Q: What does PET-OMat-S (machine-learned potential) give for Ru2CoPdSi8 in R3m?
A: The elastic constant C44 is 55.09 GPa.

Task: estimate the SevenNet-l3i5 (machine-learned potential) result for MnPt2Ni9 in No. 164.
Answer: elastic constant C44 56.12 GPa, Poisson's ratio (Hill average) 0.339, longitudinal speed of sound in a polycrystal 5.038 km/s, transverse speed of sound in a polycrystal 2.487 km/s and elastic Debye temperature 365.6 K

Task: estimate the GGA-PBEsol result for B2 CdAg (fixed MgAg cell).
Answer: elastic constant C44 63.59 GPa and Poisson's ratio (Hill average) 0.401

Q: What does PET-OMat-S (machine-learned potential) give for Zr2TaC in No. 194?
A: The elastic constant C44 is 37.71 GPa, the Poisson's ratio (Hill average) is 0.337, the longitudinal speed of sound in a polycrystal is 4.938 km/s, the transverse speed of sound in a polycrystal is 2.451 km/s and the elastic Debye temperature is 317.1 K.

Q: What does SevenNet-l3i5 (machine-learned potential) give for PbSnO2Te in No. 107?
A: The elastic constant C44 is 9.52 GPa, the Poisson's ratio (Hill average) is 0.335, the longitudinal speed of sound in a polycrystal is 2.838 km/s, the transverse speed of sound in a polycrystal is 1.412 km/s and the elastic Debye temperature is 173.9 K.

Q: What does PET-OMat-S (machine-learned potential) give for Nb2WO6 in No. 136?
A: The elastic constant C44 is 21.30 GPa and the Poisson's ratio (Hill average) is 0.378.

Q: What does SevenNet-0 (machine-learned potential) give for IrNi2Si6 in P-3m1?
A: The elastic constant C44 is 10.20 GPa.

In experiments on CuGaTe2 (I-42d), the longitudinal speed of sound is 3.985 km/s (polycrystal, ultrasonic pulse-echo), the transverse speed of sound is 2.072 km/s and the Debye temperature is 226.2 K (extrapolated to 0 K).
Task: estimate the PET-OMAD-S (machine-learned potential) result for chalcopyrite CuGaTe2 in No. 122.
Answer: elastic constant C44 30.81 GPa, Poisson's ratio (Hill average) 0.315, longitudinal speed of sound in a polycrystal 3.724 km/s, transverse speed of sound in a polycrystal 1.935 km/s and elastic Debye temperature 215.1 K